Experimentally, BaH2 (Pnma) has a formation enthalpy of -40.9 kcal/mol, or -0.591 eV/atom (distorted PbCl2 type). orthorhombic BaH2 was studied in vdW-DF3-opt2, where its E_form equals -0.6 eV atom⁻¹.
As measured, YN (Fm-3m) has a formation enthalpy of -71.5 kcal/mol, or -1.55 eV/atom (fcc, 298 K). rocksalt YN was studied in vdW-DF2, where its E_form equals -1.9 eV atom⁻¹.
In experiments on AlCl3 (C2/m), the formation enthalpy is -1.825 eV/atom (298.15 K, evaluated thermochemical table). Within DFT-LDA, aluminum chloride (AlCl3) in C2/m is found to have an E_form of -1.8 eV atom⁻¹.
Within RPBE, perovskite KMgF3 in Pm-3m is found to have an E_form of -3.2 eV atom⁻¹.
Pb5Ge3O11 in P3 was studied in HSE06, corrected for spin-orbit coupling, where its E_form equals -1.3 eV atom⁻¹.
Fe2MnSi in Fm-3m was studied in LAK, where its E_form equals 0.0 eV atom⁻¹.
Experimentally, GeO2 (P3121) has a formation enthalpy of -537.6 kJ/mol, or -1.857 eV/atom (hexagonal). α-quartz GeO2 in P3121 was studied in optB88-vdW, where its E_form equals -1.7 eV atom⁻¹.
Within HSE06 hybrid DFT, Pd2Al intermetallic in Pnma is found to have an E_form of -1.0 eV atom⁻¹.
As measured, Ir2S3 (Pbcn) has a formation enthalpy of -0.485 eV/atom. iridium sulfide (Ir2S3) in Pbcn was studied in vdW-DF3-opt2, where its E_form equals -0.4 eV atom⁻¹.
spinel CdCr2S4 in Fd-3m was studied in PBE+U, where its E_form equals -0.8 eV atom⁻¹.
When Ga2Se3 (phase not stated) is measured, the formation enthalpy is -406 kJ/mol (298 K, emf cell). Within r2SCAN-L, beta-Ga2Se3 in Cc is found to have an E_form of -0.7 eV atom⁻¹.
When Ag2SO4 (Fddd) is measured, the formation enthalpy is -716 kJ/mol (298.15 K, evaluated thermochemical table). orthorhombic Ag2SO4 was studied in rVV10, where its E_form equals -0.9 eV atom⁻¹.